formula; symmetry; case; theory; result; experimental value
AuAg2Pd; P-6m2; -; PBEsol; "elastic constant C44 36.18 GPa; Drude plasma energy (mean over directions) 7.181 eV; Drude plasma energy (in the basal plane) 7.500 eV; Drude plasma energy (along c) 6.495 eV; resistivity times mean free path, ρλ (mean over directions) 9.626 10⁻¹⁶ Ω m²; resistivity times mean free path, ρλ (in the basal plane) 8.493 10⁻¹⁶ Ω m²"; -
rock salt NaF; Fm-3m; -; PBEsol; "elastic constant C44 26.87 GPa; Poisson's ratio (Hill average) 0.234; longitudinal speed of sound in a polycrystal 5.728 km/s; transverse speed of sound in a polycrystal 3.374 km/s; elastic Debye temperature 481.1 K"; C44 28.1 GPa (rocksalt), Poisson's ratio 0.236 (isotropic average of measured elastic constants), longitudinal speed of sound 5.67 km/s (298 K), transverse speed of sound 3.323 km/s (NaCl structure, polycrystal, derived from elastic constants and density, VRH average), Debye temperature 492 K (NaCl structure, from elastic constants, near 0 K)
TiRhNiAl; P4mm; -; MACE-MPA-0 (machine-learned potential); "elastic constant C44 77.13 GPa; Poisson's ratio (Hill average) 0.361; longitudinal speed of sound in a polycrystal 5.904 km/s; transverse speed of sound in a polycrystal 2.754 km/s; elastic Debye temperature 387.6 K"; -
TiWC; P3m1; -; PET-OMat-S (machine-learned potential); "elastic constant C44 87.90 GPa; Poisson's ratio (Hill average) 0.290; longitudinal speed of sound in a polycrystal 5.881 km/s; transverse speed of sound in a polycrystal 3.196 km/s; elastic Debye temperature 455.4 K"; -
SrZn2As2; P-3m1; -; PET-OMAD-S (machine-learned potential); "elastic constant C44 29.76 GPa; Poisson's ratio (Hill average) 0.249; longitudinal speed of sound in a polycrystal 4.307 km/s; transverse speed of sound in a polycrystal 2.491 km/s; elastic Debye temperature 294.5 K"; -
cubic ZnS; -; -; PBEsol; "elastic constant C44 48.40 GPa; Poisson's ratio (Hill average) 0.311; longitudinal speed of sound in a polycrystal 5.461 km/s; transverse speed of sound in a polycrystal 2.860 km/s; elastic Debye temperature 355.9 K"; C44 46.13 GPa (β, single crystal), Poisson's ratio 0.32 (polycrystal, 298 K, multispectral grade, vapor deposited), longitudinal speed of sound 5.38 km/s (sphalerite, isotropic polycrystal average), transverse speed of sound 2.78 km/s (from the shear modulus and density), Debye temperature 315 K (zincblende)
ScAuGe; F-43m; -; PBEsol; "elastic constant C44 60.93 GPa; Poisson's ratio (Hill average) 0.319; longitudinal speed of sound in a polycrystal 4.386 km/s; transverse speed of sound in a polycrystal 2.259 km/s; elastic Debye temperature 278.3 K"; -
TiNiSi; F-43m; -; LDA; "elastic constant C44 113.6 GPa; Poisson's ratio (Hill average) 0.258; longitudinal speed of sound in a polycrystal 7.680 km/s; transverse speed of sound in a polycrystal 4.385 km/s; elastic Debye temperature 607.4 K"; -
nitratine (NaNO3); R-3c; -; PBEsol; "elastic constant C44 14.57 GPa; Poisson's ratio (Hill average) 0.292; longitudinal speed of sound in a polycrystal 4.567 km/s; transverse speed of sound in a polycrystal 2.475 km/s; elastic Debye temperature 355.2 K"; C44 11.3 GPa (nitratine, single crystal, 298 K), longitudinal speed of sound 5.31 km/s (298 K)
Ba; Im-3m; pressurized to 3 GPa; LDA; "elastic constant C44 15.44 GPa; Poisson's ratio (Hill average) 0.285"; "Ba (Im-3m) at ambient pressure: C44 9.5 GPa (single crystal); Ba (bcc, Im-3m) at ambient pressure: Poisson's ratio 0.28"
Ti3Mo3Al2; R32; -; EAM (force field); "elastic constant C44 76.31 GPa; Poisson's ratio (Hill average) 0.326; longitudinal speed of sound in a polycrystal 6.155 km/s; transverse speed of sound in a polycrystal 3.129 km/s; elastic Debye temperature 404.4 K"; -
VMoC; I-4m2; -; PET-MAD-S 1.6 (machine-learned potential); "elastic constant C44 88.61 GPa; Poisson's ratio (Hill average) 0.297; longitudinal speed of sound in a polycrystal 6.768 km/s; transverse speed of sound in a polycrystal 3.636 km/s; elastic Debye temperature 530.0 K"; -